HSE06 run on calcium bismuth oxide (Ca5Bi3O) (Cmcm) finished: volume = 28.2 Å³/atom
r2SCAN run on Mo2AlC MAX phase (P63/mmc) finished: volume = 13.2 Å³/atom
r2SCAN run on lithium titanium oxide (LiTi3O6) (C2/c) finished: volume = 10.6 Å³/atom
HSE06 run on strontium niobium oxide (Sr5Nb4O15) (P-3m1) finished: volume = 13.3 Å³/atom; vs experiment: Sr5Nb4O15 (P-3c1): volume 13.30 Å³/atom (293 K, diffraction)